Simulation summary

| formula | symmetry | system | observed | functional | calculated band gap [eV] |
|---|---|---|---|---|---|
| hexagonal gallium(III) phosphide | - | [1-100], [11-20] shear strain component = +3.38% | GaP (P63mc): band gap 2.19 eV (nanostructure, film, 10 K, photoluminescence excitation) | HSE | 1.88 |
| Pd3Au3In2 | Pmmm, #47 | -1% [001] uniaxial strain | - | PBEsol+DMFT | 0.00 |
| MnCd7SeTe7 | Pmm2, #25 | - | - | GGA-PBEsol | 0.52 |
| Hf3FeCo2 | P4/mmm, #123 | - | - | r²SCAN | 0.00 |
| YCuO3 | R-3c | +1.6% biaxial strain in the (0001) plane | - | HSE | 0.00 |
| MnFe6Ge | P-6m2 | +1.2% uniaxial strain along [11-20] | - | PBEsol+DMFT | 0.00 |
| CdY2Cu2 | P4/mbm, #127 | - | - | HSE | 0.00 |
| SrZnAsH | R-3m, #166 | - | - | GGA-PBEsol | 0.69 |
| tetragonal yttrium dicarbide | I4/mmm, #139 | [100], [001] shear strain component = +1.8% | unstrained YC2 (CaC2 type (C11a), body-centred tetragonal, I4/mmm): band gap 0 eV (a metal, no gap) | HISS | 0.00 |
| Sc3PtAu2 | P4/mmm, #123 | with the lattice vectors of Sc3PtNi2 | - | optB88-vdW+SOC | 0.00 |
| MgRh4In3 | Cmmm, #65 | - | - | BLYP | 0.00 |
| tristrontium aluminate | R-3c, #167 | - | Sr3Al2O6 (Pa-3): band gap 6.3 eV | MS1 | 3.11 |